Computed values

Calculations on SrZrTeO6 (No. 149) (at p = 3 GPa) with GGA-PBEsol yield a volume of 14.3 Å³ per atom.

Calculations on AgZrPO5 (No. 15) with MACE-MPA-0 (machine-learned potential) yield a volume of 14.0 Å³ per atom.

Calculations on NaLiSn4Cl10 (I422) with r²SCAN yield a volume of 26.3 Å³ per atom.

With BLYP, we obtain for Y5SiS4 (No. 87) a volume of 23.1 Å³ per atom.

Calculations on Ru3Ga2B2 (Cmmm) (+3.6% uniaxial strain along [001]) with PET-OMAD-S (machine-learned potential) yield a volume of 11.3 Å³ per atom.

With PET-OMat-S (machine-learned potential), we obtain for Fe13Ni (No. 38) a volume of 10.3 Å³ per atom.

Experimentally, unstrained WO3 (P21/c) has a volume of 13.22 Å³/atom (diffraction). With GGA-PBEsol, we obtain for monoclinic WO3 (No. 14) (+1.5% (010) biaxial strain) a volume of 14.1 Å³ per atom.

Calculations on Hg2Cd3Te5 (R3m) with r²SCAN yield a volume of 35.4 Å³ per atom.